First-principles data

Q: What does DFT-r2SCAN give for ScSnO2 [R-3m]?
A: The lattice parameter a is 3.204 Å and the length of lattice vector c is 20.07 Å.

Task: estimate the DFT-r2SCAN result for Be substituting for Cr in C11b Cr2Al [I4/mmm] (1 in 18).
Answer: lattice parameter a 2.915 Å, length of lattice vector c 8.657 Å, ⟨d⟩ from the doped site to its 4 NNs 2.437 Å and change in average atomic volume -0.692 %

Q: What does DFT-r2SCAN give for Ta substituting for Ti in TiCoPtAl [I-4m2] (1 in 8)?
A: The lattice parameter a is 3.936 Å, the length of lattice vector c is 7.054 Å, the ⟨d⟩ from the doped site to its 12 NNs is 2.702 Å and the change in average atomic volume is 0.728 %.

Task: estimate the rev-vdW-DF2 result for triclinic F2 Ni1 S5 Se1 [P1] (remark: doubtful).
Answer: lattice parameter a 4.058 Å

Task: estimate the DFT-r2SCAN result for Mg3ZrIr4 [Im-3m].
Answer: lattice parameter a 6.281 Å

Q: What does DFT-r2SCAN give for Ge_Si (next to 3 Hf and 6 Pt) in monoclinic Hf3 Pt4 Si4 [C2/m] (site fraction 1/12)?
A: The lattice parameter a is 7.880 Å, the cell length b is 13.01 Å, the length of lattice vector c is 4.012 Å, the ⟨d⟩ from the doped site to its 9 NNs is 2.674 Å and the change in average atomic volume is 0.602 %.

Q: What does DFT-PBEsol give for Ga_Co in cubic Co1 Mn7 [Fm-3m] (site fraction 1/4) (remark: doubtful)?
A: The lattice parameter a is 6.952 Å, the ⟨d⟩ from the doped site to its 12 NNs is 2.549 Å and the change in average atomic volume is 2.363 %.

Q: What does DFT-r2SCAN give for Sc_Ca in tetragonal Ca2 Ga1 Ni3 Si4 [P-4m2] (site fraction 1/8)?
A: The lattice parameter a is 3.935 Å, the length of lattice vector c is 9.901 Å, the ⟨d⟩ from the doped site to its 16 NNs is 3.051 Å and the change in average atomic volume is -1.177 %.

Q: What does DFT-r2SCAN give for orthorhombic Cu1 F5 Pd1 Rb1 [Imma]?
A: The lattice parameter a is 6.195 Å, the cell length b is 7.293 Å and the length of lattice vector c is 10.93 Å.

Task: estimate the DFT-r2SCAN result for RbLiTeCl6 [P312].
Answer: lattice parameter a 6.645 Å and length of lattice vector c 7.358 Å

Task: estimate the DFT-r2SCAN result for tetragonal Cu1 Ge2 Ta1 [P4/nmm].
Answer: lattice parameter a 3.671 Å and length of lattice vector c 8.941 Å

Task: estimate the DFT-PBEsol result for cubic Co1 Mn1 Rh1 Si1 [F-43m].
Answer: lattice parameter a 5.760 Å, ρ_calc 8.512 g/cm³, mean nearest-neighbour (NN) spacing 2.494 Å and minimum nearest-neighbour distance 2.494 Å

Q: What does DFT-r2SCAN give for Zn_Ga (5-fold site) in tetragonal Ag1 Ca2 Ga3 Pt4 [P-4m2] (site fraction 1/12)?
A: The lattice parameter a is 4.115 Å, the length of lattice vector c is 11.16 Å, the ⟨d⟩ from the doped site to its 5 NNs is 2.533 Å and the change in average atomic volume is -0.019 %.

Q: What does DFT-r2SCAN give for β-B3Si?
A: The lattice parameter a is 8.365 Å, the cell length b is 12.55 Å and the length of lattice vector c is 6.206 Å.
As measured, it has a = 8.39, b = 12.564, c = 6.213 Å (295 K, powder X-ray diffraction, on the paper's own axes).

Task: estimate the DFT-PBEsol result for monoclinic Co1 Ni2 Ru3 [Cm].
Answer: lattice parameter a 8.435 Å, cell length b 2.608 Å, length of lattice vector c 7.139 Å, ρ_calc 11.19 g/cm³, mean nearest-neighbour (NN) spacing 2.518 Å and lattice parameter β (conventional cell) 115.0 °

Q: What does DFT-r2SCAN give for Sn substituting for Al (site 2 of 2) in ScAl2GaO6 [R3] (1 in 8)?
A: The lattice parameter a is 5.046 Å, the length of lattice vector c is 13.49 Å, the ⟨d⟩ from the doped site to its 6 NNs is 2.191 Å and the change in average atomic volume is 3.544 %.